DFT results

We ran HSE06 on Na2ZnSnSe4 (space group I-42m) (I-42m order with 100% unlike pairs) and found that its lattice constant a is 7.706 Å, its lattice constant c is 6.596 Å, its density is 4.629 g/cm³ and its mean distance to the nearest neighbour is 2.710 Å. We ran r²SCAN+D3(BJ) on HfSn₂Te₆ (space group C2/m) (-1% uniaxial strain along [001]) and found that its lattice constant a is 15.17 Å, its lattice constant b is 3.994 Å, its lattice constant c is 9.814 Å, its density is 6.782 g/cm³, its mean distance to the nearest neighbour is 2.899 Å and its shortest distance from Sn to its first shell of neighbours is 2.920 Å. When NiOF3 (space group C2/m) is calculated with r²SCAN+rVV10, the lattice constant a is 11.77 Å, the lattice constant b is 3.000 Å, the lattice constant c is 7.093 Å, the density is 3.610 g/cm³, the mean distance to the nearest neighbour is 1.722 Å and the β of the conventional cell is 104.7 °. When Hg7S2Te5 (space group R3m) (at 1.5 GPa) is calculated with r²SCAN, the lattice constant a is 4.478 Å, the lattice constant c is 76.81 Å, the density is 7.865 g/cm³, the mean distance to the nearest neighbour is 2.700 Å, the shortest distance from S to its first shell of neighbours is 2.540 Å and the longest distance from S to its first shell of neighbours is 2.665 Å. When C₆Br₆ (space group P2₁/c) (+0.75% biaxial strain in the (100) plane) is calculated with HSE06+D3, the lattice constant a is 8.584 Å, the lattice constant b is 4.197 Å, the lattice constant c is 17.42 Å, the density is 3.269 g/cm³, the mean distance to the nearest neighbour is 1.634 Å and the shortest distance from C to its first shell of neighbours is 1.397 Å. We ran r²SCAN on Pd6AuCu (space group P4/mmm) and found that its lattice constant a is 3.905 Å, its lattice constant c is 7.781 Å, its density is 12.58 g/cm³, its mean distance to the nearest neighbour is 2.715 Å, its shortest distance from Cu to its first shell of neighbours is 2.699 Å and its longest distance from Cu to its first shell of neighbours is 2.761 Å. We ran r²SCAN on Ag₂Bi₂ZrO₄Se₂ (space group I4/mmm) (+1.5% biaxial strain in the (001) plane) and found that its lattice constant a is 3.890 Å, its lattice constant c is 24.63 Å, its density is 8.440 g/cm³, its mean distance to the nearest neighbour is 2.475 Å, its shortest distance from O to its first shell of neighbours is 2.303 Å and its longest distance from O to its first shell of neighbours is 2.750 Å. In experiments on HCl (cubic, Fm-3m) at ambient pressure, the density is 1.469 g/cm³ (107 K). When HCl (space group Pnma) (at 3 GPa) is calculated with HSE06+D3, the lattice constant a is 4.940 Å, the lattice constant b is 5.462 Å, the lattice constant c is 4.612 Å, the density is 1.946 g/cm³, the mean distance to the nearest neighbour is 1.300 Å and the shortest distance from Cl to its first shell of neighbours is 1.300 Å. We ran r²SCAN+D3(BJ) on W3Se4STe (space group Cm) and found that its lattice constant a is 13.35 Å, its lattice constant b is 3.319 Å, its lattice constant c is 10.30 Å, its density is 9.020 g/cm³, its mean distance to the nearest neighbour is 2.507 Å and its β of the conventional cell is 124.0 °. When YScZr₆Cu₄ (space group I4mm) is calculated with r²SCAN, the lattice constant a is 4.576 Å, the lattice constant c is 22.79 Å, the density is 6.511 g/cm³ and the mean distance to the nearest neighbour is 2.855 Å. We ran r²SCAN+D3(BJ) on C12H8N2Te4 (space group P-1) (at 1 GPa) and found that its lattice constant a is 3.406 Å, its lattice constant b is 8.934 Å, its lattice constant c is 10.75 Å, its density is 3.595 g/cm³, its mean distance to the nearest neighbour is 1.346 Å and its shortest distance from Te to its first shell of neighbours is 1.718 Å. We ran r²SCAN on Y₅Cu₄Ga (space group P4/mmm) and found that its lattice constant a is 3.483 Å, its lattice constant c is 17.46 Å, its density is 6.023 g/cm³, its mean distance to the nearest neighbour is 3.009 Å, its shortest distance from Y to its first shell of neighbours is 2.998 Å and its longest distance from Y to its first shell of neighbours is 3.680 Å. We ran r²SCAN+D3(BJ) on C₁₀H₆Tl₂F₄N₄ (space group C2/m) (at 3 GPa) and found that its lattice constant a is 9.652 Å, its lattice constant b is 8.634 Å, its lattice constant c is 6.631 Å, its density is 4.008 g/cm³, its mean distance to the nearest neighbour is 1.371 Å and its shortest distance from N to its first shell of neighbours is 1.326 Å. When Cu2ZnTiS2Se2 (space group Fmm2) is calculated with r²SCAN, the lattice constant a is 7.745 Å, the lattice constant b is 7.769 Å, the lattice constant c is 10.80 Å, the density is 4.727 g/cm³ and the mean distance to the nearest neighbour is 2.320 Å. When La₂Mn₃ZnGe₄ (space group P4̄m2) is calculated with PBEsol, the lattice constant a is 4.080 Å, the lattice constant c is 10.81 Å, the density is 7.367 g/cm³ and the mean distance to the nearest neighbour is 2.602 Å. We ran HSE06 on Pb₂Hg₂SSe₃ (space group R3m) and found that its lattice constant a is 4.314 Å, its lattice constant c is 49.23 Å, its density is 6.809 g/cm³ and its mean distance to the nearest neighbour is 2.728 Å. As measured, In2Si2O7 (C2/m) has a = 6.626, b = 8.604, c = 4.707 Å (single crystal, 300 K, single-crystal X-ray diffraction, on the paper's own axes). As measured, In2Si2O7 (C2/m) at ambient pressure has a density of 5112 kg/m³. When In2Si2O7 (space group C2/m) (at 10 GPa) is calculated with r²SCAN, the lattice constant a is 6.566 Å, the lattice constant b is 8.419 Å, the lattice constant c is 4.635 Å, the density is 5.271 g/cm³, the mean distance to the nearest neighbour is 1.697 Å and the mean distance from the In site to its 6 nearest neighbours is 2.139 Å. When Hf₃Zr₃PdSb₂ (space group P6̄2m) (+1.5% biaxial strain in the (0001) plane) is calculated with r²SCAN, the lattice constant a is 7.902 Å, the lattice constant c is 3.638 Å, the density is 9.784 g/cm³, the mean distance to the nearest neighbour is 2.864 Å, the shortest distance from Zr to its first shell of neighbours is 3.013 Å and the longest distance from Zr to its first shell of neighbours is 3.638 Å. When YMn₃Al₃GaO₁₂ (space group R3̄) (spins parallel) is calculated with PBEsol, the lattice constant a is 10.20 Å, the lattice constant c is 6.229 Å, the density is 5.291 g/cm³ and the mean distance to the nearest neighbour is 1.928 Å. When La8P4Se2S (space group C2/m) (-2.4% uniaxial strain along [010]) is calculated with r²SCAN, the lattice constant a is 12.08 Å, the lattice constant b is 11.78 Å, the lattice constant c is 8.558 Å, the density is 5.483 g/cm³, the mean distance to the nearest neighbour is 2.938 Å and the shortest distance from La to its first shell of neighbours is 2.929 Å. We ran HSE06 on Ag2SnSSe2 (space group Cmc21) and found that its lattice constant a is 12.78 Å, its lattice constant b is 7.379 Å, its lattice constant c is 6.843 Å, its density is 5.397 g/cm³, its mean distance to the nearest neighbour is 2.526 Å and its shortest distance from Ag to its first shell of neighbours is 2.609 Å. When CaIn₂SiO₆ (space group Cc) (-1.2% biaxial strain in the (001) plane) is calculated with r²SCAN, the lattice constant a is 10.65 Å, the lattice constant b is 9.019 Å, the lattice constant c is 5.614 Å, the density is 5.080 g/cm³, the mean distance to the nearest neighbour is 1.894 Å and the shortest distance from O to its first shell of neighbours is 1.612 Å. In experiments on Nb2Al (P42/mnm), the density is 6.87 g/cm³. We ran r²SCAN on Nb2Al (space group I4/mmm) and found that its lattice constant a is 3.449 Å, its lattice constant c is 8.786 Å, its density is 6.762 g/cm³ and its mean distance to the nearest neighbour is 2.844 Å. As measured, MnF3 (triclinic, distorted rhombohedral, P-1) has a density of 3.66 g/cm³ (powder, X-ray diffraction). When MnF₃ (manganese trifluoride) (space group Pm3̄m) (spins ferromagnetic) is calculated with PBEsol, the lattice constant a is 3.842 Å, the density is 3.277 g/cm³ and the mean distance to the nearest neighbour is 1.921 Å.